First-principles data

Sr4HgF10 (I4/m) | r2SCAN meta-GGA | EFG Vzz (Hg): 0.121 ×10²¹ V/m² | EFG asymmetry parameter η at the Hg site: 0.00
Hf3ZrO8 (P-1), Nb on Hf's site, site 2i at 0.22 0.21 0.98 | r²SCAN with HSE06 band edges (remark: further charges may be stable) | donor level (+/0) above Ev: 3.88 eV | donor level (+/0) below Ec: 1.63 eV | acceptor level (0/−) below Ec: 1.11 eV
dirhodium trisulfide (Pbcn), at the r²SCAN equilibrium geometry | G0W0@r²SCAN, plus r²SCAN's shift by spin-orbit coupling | calculated min. direct gap: 0.76 eV [measured: band gap = 0.8 eV (300 K, thermal activation)]
Ag2In2GeSe6 (Cc), holes | HSE06 + SOC | (S²σ/τ)_max at T = 600 K: 19 ×10¹⁰ W/(m K² s)
CsMnN2 (Cmce) | r2SCAN meta-GGA | AFM–PM transition temperature TN: 215 K | highest magnon speed: 96 km/s
hafnium silicon selenide (P4/nmm), holes | HSE06 + SOC | thermoelectric power (TEP) at 600 K with doping of 1e+18 per cubic centimetre: -4 μV/K | thermoelectric power (TEP) at 600 K with doping of 1e+19 per cubic centimetre: -4 μV/K | thermoelectric power (TEP) at 600 K with doping of 1e+21 per cubic centimetre: 3 μV/K
ZrOS (P213), S on O's site, in the growth that favours it most | r²SCAN with HSE06 band edges | formation energy in the +3 charge state with the Fermi level at the valence band maximum: 0.12 eV | formation energy in the +2 charge state with the Fermi level at the valence band maximum: -0.09 eV
SrCo2GaN (Cmcm) | r²SCAN + SOC | μ_orb of Ga (spins ∥ a): -0.002 μ_B | local orbital moment on Co for spin quantisation along the c axis: 0.076 μ_B | local orbital moment on Ga for spin quantisation along the c axis: -0.004 μ_B
In8Sn (I4/mmm) | r2SCAN meta-GGA | energy above the convex hull: 37 meV/atom
CoPd2Pt8 (C2/m) | r²SCAN + SOC | orbital magnetic moment of cobalt with spins along [0.18 0 1]: 0.036 μ_B | orbital magnetic moment of palladium with spins along [0.18 0 1]: -0.001 μ_B | μ_orb of Co (spins ∥ b): 0.032 μ_B | μ_orb of Pd (spins ∥ b): -0.008 μ_B
LaIrZn3 (Cmcm), 193Ir Mössbauer spectroscopy | r2SCAN meta-GGA | Ir quadrupole splitting: 4.12 mm/s | EFG Vzz (Ir): 26.7 ×10²¹ V/m² | EFG asymmetry parameter η at the Ir site: 0.06
V2CrPd8 (C2/m) | r²SCAN + SOC | orbital magnetic moment of vanadium with spins along [0.11 0 1]: 0.023 μ_B | orbital magnetic moment of chromium with spins along [0.11 0 1]: 0.003 μ_B | orbital magnetic moment of vanadium with spins along [1 0 0.08]: 0.009 μ_B | orbital magnetic moment of chromium with spins along [1 0 0.08]: 0.002 μ_B
V8Mn (I4/mmm) | r²SCAN + SOC | magnetic anisotropy energy density: 0.0066 MJ/m³ | anisotropy energy E_ani: 0.0048 meV per magnetic atom | spin contribution to the magnetization: 0.15 T
In3AlO6 (R-3), antisite aluminum on the indium sublattice, growth conditions most conducive to defect formation | r²SCAN with HSE06 band edges | energy of defect formation with the Fermi level at the gap centre: 0.97 eV
CdIn5Ga4 (P4/mmm) | r2SCAN meta-GGA | lowest plasmon energy ħω_pl: 11.67 eV
potassium diuranate (P21/c), free carriers (electrons) | HSE06 + SOC | (S²σ/τ)_max at T = 600 K: 21 ×10¹⁰ W/(m K² s) | (S²σ/τ)_max at T = 900 K: 27 ×10¹⁰ W/(m K² s)
Ca6Ge2N (Fm-3m) | r2SCAN meta-GGA | NN Ca–N separation: 2.32 Å | NN Ca–Ge separation: 3.41 Å
K2SnCl6 (100)/PbSe (100) stack | r²SCAN+rVV10 with HSE06 band edges (remark: this method missed its lab check) | conduction band offset Ec(film) − Ec(substrate): 0.84 eV
rhombohedral lanthanum aluminum oxide, substitutional hafnium impurity at the aluminum site paired with a substitutional hafnium impurity at the aluminum site | r2SCAN meta-GGA (remark: the host may rearrange around Hf_Al–Hf_Al(-1); the host may rearrange around Hf_Al–Hf_Al(-2); at or just beyond a band edge in HSE06) | double acceptor level (−/2−) above Ev: 4.67 eV
TiFe4Si3 (P4/mmm) | HSE06 + SOC | thermopower S (undoped, T = 600 K): 694 μV/K | thermopower S (undoped, T = 900 K): 507 μV/K
V6Rh5Ir (C2/m), 193Ir Mössbauer spectroscopy | r2SCAN meta-GGA | Ir quadrupole splitting: 1.11 mm/s | EFG Vzz (Ir): 6.34 ×10²¹ V/m² | EFG asymmetry parameter η at the Ir site: 0.94
RbNa2CrF8 (P-1) | r²SCAN+U shifted to the HSE06 gap | static refractive index n(0): 1.52 | high-frequency relative permittivity: 2.31 | real part of the complex refractive index at 589 nm: 1.54 | optical birefringence (λ → ∞): 0.156 | birefringence (λ = 589 nm): 0.187 | constringence: 27
La2IrAgAu (P4/nmm), 197Au Mössbauer spectroscopy | r2SCAN meta-GGA | Au quadrupole splitting: -2.09 mm/s | EFG Vzz (Au): -19.7 ×10²¹ V/m² | EFG asymmetry parameter η at the Au site: 0.00
KTl2Pa3S8 (R3m) | HSE06 hybrid DFT | calculated min. direct gap: 0.30 eV
beryllium diphosphide (P41212) | HSE06 + SOC | conductivity-to-relaxation-time ratio (undoped, a direction, 900 K): 1.9e-05 ×10¹⁸ per Ω m s | intrinsic c-axis conductivity normalised by the relaxation time τ at 900 K: 3.2e-05 ×10¹⁸ per Ω m s
half-Heusler VCoSn (F-43m), electrons | HSE06 + SOC | (S²σ/τ)_max at T = 300 K: 14 ×10¹⁰ W/(m K² s) | (S²σ/τ)_max at T = 600 K: 38 ×10¹⁰ W/(m K² s) | (S²σ/τ)_max at T = 900 K: 59 ×10¹⁰ W/(m K² s)
chromium aluminium carbide (R3m) | r2SCAN meta-GGA | TCW: -88 K
Zn2P2S6 (C2/m) | r²SCAN+rVV10 | square root of the per-axis mean-square displacement (MSD) of Zn at 298 K: 0.137 Å | square root of the per-axis mean-square displacement (MSD) of P at 298 K: 0.091 Å | square root of the per-axis mean-square displacement (MSD) of S at 298 K: 0.105 Å
Au2InSn (Pmmn) | r2SCAN meta-GGA | EFG Vzz (Au): -14.8 ×10²¹ V/m² | EFG asymmetry parameter η at the Au site: 0.11 | Au quadrupolar coupling magnitude: 195 MHz | highest NQR transition frequency for Au: 97.9 MHz
AgAu2Cd4 (R-3m) | r2SCAN meta-GGA | EFG Vzz (Ag): -0.46 ×10²¹ V/m² | EFG Vzz (Au): 0.69 ×10²¹ V/m² | EFG asymmetry parameter η at the Au site: 0.00 | Au quadrupolar coupling magnitude: 9.16 MHz | highest NQR transition frequency for Au: 4.58 MHz
ZnNiP4O12 (C2/c), temperature: 300 K | r²SCAN+U | phonon frequency below which 90% of the heat is carried: 185 cm⁻¹
YAsS (P4/nmm) | r2SCAN meta-GGA | visible light transmittance of a 10 nm film: 57 %